DFT results

We ran AM05 on orthorhombic Ag2UO4 in No. 65 and found that its calculated band gap is 0.90 eV.
When cubic LiTaPtZn in No. 216 is calculated with N12, the calculated band gap is 0.92 eV.
We ran r2SCAN on Cu3AsS4 in P-43m (+3% uniaxial strain along [001]) and found that its calculated band gap is 0.00 eV. Experimentally, unstrained Cu3AsS4 (phase not stated) has a band gap of 1.24 eV (298 K).
When tetragonal CoB in No. 141 (+0.5% biaxial strain in the (001) plane) is calculated with HSE06, the calculated band gap is 0.00 eV. Experimentally, unstrained CoB (Pnma) has a band gap of 0 eV (a metal, no gap).
We ran r2SCAN on tetragonal Li3VO4 in No. 121 and found that its calculated band gap is 4.43 eV. In experiments on Li3VO4 (Pmn21), the optical gap is 3.87 eV (single crystal, UV-visible transmission edge).
When trigonal Hf2VS2Se4 in No. 164 is calculated with r2SCAN+D3(BJ), the calculated band gap is 0.00 eV.
We ran r2SCAN on tetragonal Co4Pt5 in No. 139 and found that its calculated band gap is 0.00 eV.
We ran HISS on TiNbPd8 in P4/m (at 2 GPa) and found that its calculated band gap is 0.00 eV.
We ran HSE06 on tetragonal LaCuSb2O7Cl in No. 123 (at 6 GPa) and found that its calculated band gap is 0.00 eV.
When orthorhombic Ba2HgAs2 in No. 36 (-1.6% biaxial strain in the (001) plane) is calculated with evGW@r2SCAN, the calculated band gap is 0.48 eV.
When monoclinic Al2Te5 in No. 15 (on the lattice of In2Te5) is calculated with rVV10, the calculated band gap is 0.81 eV.
When triclinic AsPTe2S4 in No. 1 is calculated with HSE06, the calculated band gap is 1.48 eV.
We ran PBEsol on Pt4Co4Ge in I4/mmm and found that its calculated band gap is 0.00 eV.
We ran r2SCAN on tetragonal Pt2CoNiAl4 in No. 99 and found that its calculated band gap is 0.00 eV.
When orthorhombic Pb2HgSSe2 in No. 36 is calculated with SCAN0, the calculated band gap is 2.09 eV.
We ran PBEsol on LaSiNbO6 in P-31c and found that its calculated band gap is 3.16 eV.